HfSn3O8 (R-3m)
functional: PBE
formation energy per atom: -1.9 eV per atom

AlNbO4 (I-4m2)
functional: PBEsol
wavenumber of the lowest-lying optical phonon at the Brillouin zone centre (negative if imaginary): 171.0 cm-1

Bi2Pd (I4/mmm)
functional: PBE+D3(BJ)
length of lattice vector a: 3.374 Å
lattice parameter c: 12.68 Å
ρ: 12.07 g/cc
avg. NN distance rNN: 2.967 Å
shortest bond length from Pd to its first coordination sphere: 2.967 Å
first-shell Pd bond distance (max.): 2.967 Å
lab value: a = 3.37, c = 12.96 Å (powder X-ray diffraction), density 11.87 g/cm³ (β, X-ray density)

MgCd3Se4 (Amm2), +3% [100] uniaxial strain
functional: PBE
electron effective mass m*: 0.09 m₀

RbNaH2O2 (Pm)
functional: PBE
remark: doubtful
orientationally averaged effective hole mass (harmonic average): 1.954 m₀

InAl5 (C2/m), under uniaxial strain of +4.5% in the [001] direction, other dimensions fixed
functional: PBE
density of states within about 0.2 eV of the Fermi energy: 0.447 states/eV per atom
ΔE vs. the undeformed cell: 9.769 meV/atom
tension-positive uniaxial stress: 3.346 GPa

Sb2OS2, sheet, +1.2% uniaxial strain in its plane, at right angles to a shortest lattice vector
functional: LDA
CBM depth below vacuum: 3.7 eV

CrNiSe2 (P-3m1), +0.8% [1-100] uniaxial strain
functional: PBEsol
mean transverse normal strain: -0.257 %

SnSeTe, ultrathin sheet
functional: r²SCAN
remark: doubtful
CBM depth below vacuum: 5.6 eV

Ga2NAs (P3m1)
functional: PBEsol
length of lattice vector a: 3.571 Å
lattice parameter c: 6.024 Å
ρ: 5.700 g/cc
avg. NN distance rNN: 2.090 Å
shortest bond length from N to its first coordination sphere: 1.948 Å
first-shell N bond distance (max.): 2.123 Å

Si4CGe3 (Amm2), +1.6% [010] uniaxial strain
functional: GFN1-xTB (tight binding)
atomic volume: 20 Å^3/atom

WMoS4 (Pm)
functional: PBE+D3(BJ)
atomic volume: 18 Å^3/atom